Simulation summary

compound & symmetry & case & theory & average volume per atom [Å³ per atom] & lab value \\
\hline
cubic MgNbNi₂ & Fm3̄m & - & PET-OMat-S (machine-learned potential) & 14 & - \\
tetragonal Ba₂IrRhTa₂F₂ & P4̄m2 & - & PET-MAD-S 1.6 (machine-learned potential) & 25 & - \\
hexagonal La₃TiSb₅ & P6₃/mcm & -1% uniaxial strain along [11-20] & DFT-PBEsol & 27 & - \\
monoclinic SrCaV₂O₇ & C2 & - & DFT-HSE06 & 16 & - \\
V3Pd & Pm-3m & - & PET-OMat-S (machine-learned potential) & 14 & V3Pd (Pm-3n): volume = 14.07 Å³/atom (diffraction) \\
tetragonal NiAu₃In & I4mm & +1% biaxial strain in the (100) plane & DFT-PBEsol & 16 & - \\
tetragonal Ni₅CuP & P4/mmm & - & DFT-r2SCAN & 11 & - \\
Ba2RuMgN & P4/mmm & - & GAM & 28 & - \\
monoclinic Fe₂Pt₅Ni₃ & C2/m & - & MACE-MPA-0 (machine-learned potential) & 14 & - \\
monoclinic Al₂Ti₂O₇ & C2/c & +2.25% uniaxial strain along [001] & DFT-PBEsol & 12 & - \\
tetragonal Mg₂Ni₈ZnAu & P4̄m2 & - & N12 & 12 & - \\
MgZn4Se2Te3 & R3m & +2% uniaxial strain along [11-20] & MACE-MPA-0 (machine-learned potential) & 28 & - \\
rhombohedral C₅N₄ & R3c & - & PET-OMat-S+D3(BJ) (machine-learned potential) & 15 & - \\
trigonal Al₃As₂Sb & P31m & - & DFT-r2SCAN & 25 & - \\
rhombohedral Fe₅Co₂Ni & R3m & +3.6% biaxial strain in the (0001) plane & PET-OMat-S (machine-learned potential) & 12 & - \\
tetragonal Ba₂PdAg₃Ga₄ & P4̄m2 & - & DFT-PBEsol & 22 & - \\